Calculated properties

| crystal | space group | system | method | remark | result | lab value |
|---|---|---|---|---|---|---|
| In2GaAs2Sb | C2/m | - | PBEsol | - | electronic DOS in a window of about ±0.4 eV centered on the Fermi energy 0.482 states/eV per atom | - |
| rhombohedral bismuth iron oxide BiFeO3 | No. 167 | - | PBEsol | - | electronic DOS in a window of about ±0.4 eV centered on the Fermi energy 0.624 states/eV per atom; degree of spin polarisation around EF -60.31 %; max. atomic spin moment ms 2.734 μB | BiFeO3 (rhombohedrally distorted perovskite, R3c): ordered moment = 4.11 μB (single crystal, for Fe) |
| Mn3Co2IrSi6 | C2/m | - | r²SCAN+rVV10 | - | electronic DOS in a window of about ±0.4 eV centered on the Fermi energy 0.295 states/eV per atom | - |
| trigonal Nb2W2S7Te | No. 156 | - | r²SCAN+D3(BJ) | - | electronic DOS in a window of about ±0.4 eV centered on the Fermi energy 0.429 states/eV per atom | - |
| rhombohedral iron cobalt germanide Fe4CoGe2 | No. 166 | point defect Au_{Fe} (next to 3 Co, 7 Fe and 4 Ge), 1 in 16 | r2SCAN | - | electronic DOS in a window of about ±0.4 eV centered on the Fermi energy 0.548 states/eV per atom; degree of spin polarisation around EF -34.58 %; net spin magnetisation per cell 42.11 μB; max. atomic spin moment ms 2.837 μB | - |
| tetragonal palladium nickel germanide PdNiGe | No. 129 | point defect Si_{Ge}, 1 in 8 | r²SCAN+SOC | - | electronic DOS in a window of about ±0.4 eV centered on the Fermi energy 0.208 states/eV per atom | - |
| trigonal ZrSnS2Te2 | No. 156 | point defect In_{Sn} (next to 6 S), 1 in 8 | r²SCAN+D3(BJ) | - | electronic DOS in a window of about ±0.4 eV centered on the Fermi energy 0.268 states/eV per atom | - |
| tetragonal lanthanum indium telluride La5InTe4 | No. 87 | point defect Va_{Te}[0], 30-atom cell | r2SCAN | - | electronic DOS in a window of about ±0.4 eV centered on the Fermi energy 0.562 states/eV per atom | - |
| tetragonal niobium selenide Nb5Se4 | No. 87 | - | SG4 | - | electronic DOS in a window of about ±0.4 eV centered on the Fermi energy 0.531 states/eV per atom | - |
| 4Hb-TaSe2 | P63/mmc | Ge substituting for Se (site 1 of 2), 1 in 24 | LDA | - | electronic DOS in a window of about ±0.4 eV centered on the Fermi energy 0.561 states/eV per atom | - |
| monoclinic Sn5Ge3Si4 | No. 6 | point defect P_{Si} (next to 2 Ge and 2 Si), 1 in 8 | PBEsol | - | electronic DOS in a window of about ±0.4 eV centered on the Fermi energy 0.187 states/eV per atom | - |
| tetragonal BaVO2H | No. 123 | point defect O_{i}[0], 30-atom cell | HSE06 | - | electronic DOS in a window of about ±0.4 eV centered on the Fermi energy 0.003 states/eV per atom; net spin magnetisation per cell 12 μB; max. atomic spin moment ms 1.580 μB | - |
| rhombohedral Ag-Sn compound Ag5Sn | No. 155 | point defect Cu_{Ag} (next to 10 Ag and 2 Sn), 1 in 20 | PBEsol | - | electronic DOS in a window of about ±0.4 eV centered on the Fermi energy 0.271 states/eV per atom | - |
| NiIn6Bi2 | P31m | - | HSE06 | - | electronic DOS in a window of about ±0.4 eV centered on the Fermi energy 0.390 states/eV per atom | - |
| monoclinic Sr-Ir-Ga compound Sr2IrGa2 | No. 12 | point defect Ga_{i}[0], 30-atom cell | PBEsol | - | electronic DOS in a window of about ±0.4 eV centered on the Fermi energy 0.634 states/eV per atom | - |
| 211 MAX phase Ti2AlC | - | - | r²SCAN+rVV10 | - | electronic DOS in a window of about ±0.4 eV centered on the Fermi energy 0.363 states/eV per atom | - |
| Hf4ZnInN2 | P-6m2 | - | r2SCAN | - | electronic DOS in a window of about ±0.4 eV centered on the Fermi energy 0.301 states/eV per atom | - |
| monoclinic Zr5C4N | No. 12 | - | HSE06 | - | electronic DOS in a window of about ±0.4 eV centered on the Fermi energy 0.132 states/eV per atom | - |
| rhombohedral Mg-La-Pt-Al compound MgLaPt4Al2 | No. 166 | point defect Ga_{Al}, 1 in 8 | r2SCAN | - | electronic DOS in a window of about ±0.4 eV centered on the Fermi energy 0.354 states/eV per atom | - |
| orthorhombic tantalum ruthenium boride TaRuB | No. 51 | point defect Hf_{Ta} (11-fold site), 1 in 12 | r2SCAN | doubtful: the cells may differ in a second way, such as a distortion that only some of them made, so their differences needn't come from the stated change | electronic DOS in a window of about ±0.4 eV centered on the Fermi energy 0.441 states/eV per atom | - |
| tetragonal La2Ru2GeSi | No. 99 | - | vdW-DF2 | - | electronic DOS in a window of about ±0.4 eV centered on the Fermi energy 0.701 states/eV per atom | - |
| Zr2C | P-3m1 | Ti substituting for Zr, 5.56% Ti | TM | - | electronic DOS in a window of about ±0.4 eV centered on the Fermi energy 0.811 states/eV per atom | - |
| hexagonal scandium indium bismuth nitride Sc4InBiN2 | No. 187 | point defect Va_{In}[0], 32-atom cell | HSE06 | - | electronic DOS in a window of about ±0.4 eV centered on the Fermi energy 0.434 states/eV per atom | - |
| tetragonal strontium palladium copper germanide SrPdCuGe2 | No. 119 | point defect Sn_{Ge}, 1 in 10 | r²SCAN+SOC | - | electronic DOS in a window of about ±0.4 eV centered on the Fermi energy 0.421 states/eV per atom | - |
| orthorhombic IrRuRh4Ni2Al8 | No. 44 | - | vdW-DF-cx | - | electronic DOS in a window of about ±0.4 eV centered on the Fermi energy 0.377 states/eV per atom | - |
| trigonal In-Au-Ni-Sn compound InAuNiSn | No. 156 | point defect Va_{Sn}[0] (site 3 of 3), 36-atom cell | HSE06 | - | electronic DOS in a window of about ±0.4 eV centered on the Fermi energy 0.380 states/eV per atom | - |
| monoclinic magnesium ruthenium lead oxide MgRuPb2O6 | No. 12 | point defect Sb_{Pb}, 1 in 6 | PBEsol | - | electronic DOS in a window of about ±0.4 eV centered on the Fermi energy 0.401 states/eV per atom; degree of spin polarisation around EF 12.27 %; net spin magnetisation per cell 5.053 μB; max. atomic spin moment ms 0.983 μB | - |
| orthorhombic Fe-In-Sn-Pb compound Fe3InSnPb | No. 38 | - | PBEsol | - | electronic DOS in a window of about ±0.4 eV centered on the Fermi energy 0.683 states/eV per atom; degree of spin polarisation around EF -35.46 %; arithmetic mean of the Voigt and Reuss shear moduli 56.09 GPa; aggregate Young's modulus Y (VRH) 141.5 GPa; max. atomic spin moment ms 1.975 μB; formation energy referenced to the P6/mmm phases of Fe3InSn2 and Fe3InPb2 3.435 meV per atom | - |
| phi-AgIn2 | No. 140 | point defect Y_{Ag}, 25% Y | PBEsol | - | electronic DOS in a window of about ±0.4 eV centered on the Fermi energy 0.413 states/eV per atom | - |
| tetragonal Ti-Ta-W compound TiTaW2 | No. 99 | point defect W_{Ti}[0], 32-atom cell | PBEsol | - | electronic DOS in a window of about ±0.4 eV centered on the Fermi energy 0.999 states/eV per atom | - |
| B2 PdAl | Pm-3m | - | rev-vdW-DF2 | - | electronic DOS in a window of about ±0.4 eV centered on the Fermi energy 0.323 states/eV per atom | - |
| tetragonal scandium palladium silicide ScPd5Si | No. 123 | - | HSE06 | - | electronic DOS in a window of about ±0.4 eV centered on the Fermi energy 0.149 states/eV per atom | - |